| compound | space group | system | measured | functional | remark | result |
|---|---|---|---|---|---|---|
| LaNiO6Cl | P312, No. 149 | - | - | PBEsol | not the ground state | softest optical mode frequency at q = 0 (negative if unstable) 121.8 cm⁻¹ |
| samarium nickel boride SmNi3B2 | P6/mmm, No. 191 | - | - | MACE-MPA-0 (machine-learned potential) | doubtful: it relaxed to a cell whose proportions differ from the given one's by over 8% | C44 91.39 GPa; Poisson's ratio from the Hill-averaged bulk and shear moduli 0.277; aggregate compressional wave velocity VP 6.035 km s⁻¹; transverse wave speed cT in a polycrystalline solid 3.349 km s⁻¹; Debye temperature from elastic constants 492.2 K |
| Fe3GaCd2 intermetallic | P4/mmm, No. 123 | - | - | r²SCAN+SOC | - | DOS near EF (about ±0.2 eV) 0.457 states/eV per atom; highest spin moment of any atom 2.911 μB; highest atom-resolved orbital moment mL in absolute value 0.054 μB |
| PtPdGeSi | P4mm, No. 99 | - | - | MVS | - | DOS near EF (about ±0.2 eV) 0.179 states/eV per atom; mean Fermi speed 8.110 10⁵ m/s |
| AgBr4 | C2/m | - | - | r²SCAN+D3(BJ) | - | E_form -0.33 eV atom⁻¹ |
| NbSe2Cl2 | - | nanosheet, in-plane uniaxial ε = -1%, ⊥ shortest lattice translation | - | r²SCAN | - | VBM depth below vacuum 5.53 eV |
| ruthenium disulfide | P42/mnm, No. 136 | - | RuS2 (Pa-3): volume = 14.72 Å³/atom (diffraction) | LAK | - | volume 18.1 Å3/atom |
| Sn5S2SeTe2 | I4mm | on the lattice of Ge5S2SeTe2 | - | LAK | - | optical reflectivity at a wavelength of 589 nm 59.88 %; index of refraction at 589 nm 4.112; optical extinction coefficient at a wavelength of 589 nm 3.856; index of refraction at 193 nm 1.135; optical extinction coefficient at a wavelength of 193 nm 1.933 |